First-principles data

Task: estimate the PET-OMat-S (machine-learned potential) result for CuPt-ordered In0.5Ga0.5As.
Answer: volume per atom 26.8 Å3/atom

Task: estimate the SevenNet-0 (machine-learned potential) result for iridium monosilicide (F-43m) (under 12 GPa pressure).
Answer: volume per atom 18.3 Å3/atom
In the lab, IrSi (Pnma) at ambient pressure shows a volume of 13.99 Å³/atom (diffraction).

Q: What does DFT (LDA) give for ordered Ge0.75Si0.25 (C2/m) (uniaxial strain ε = +2% along [001]) (remark: doubtful: the gap is so narrow that the bands may be crossed or inverted)?
A: The calculated energy band gap is 0.08 eV.

Q: What does DFT-r2SCAN give for ordered Ta0.4Nb0.6P (R-3m)?
A: The formation enthalpy is -0.62 eV/atom.

Task: estimate the DFT-r2SCAN result for ordered Hf0.25Zr0.75O2 (Immm) (remark: doubtful).
Answer: electron band mass 0.85 m_e

Q: What does DFT-r2SCAN give for Nb7Fe6 (R-3m)?
A: The mean density of states in a window of roughly ±0.4 eV centred on EF is 0.948 states/eV per atom, the spin polarization around the Fermi energy is -0.84 % and the maximum local spin moment is 1.996 Bohr magnetons.

Task: estimate the GLLB-SC result for ordered GeS0.25Se0.75 (Cc).
Answer: harmonic mean of the directional hole effective masses 0.791 m_e

Q: What does DFT-PBE give for Pb2TaSnO6 (P4/mmm) (under 2.5 GPa pressure)?
A: The volume per atom is 13.9 Å3/atom.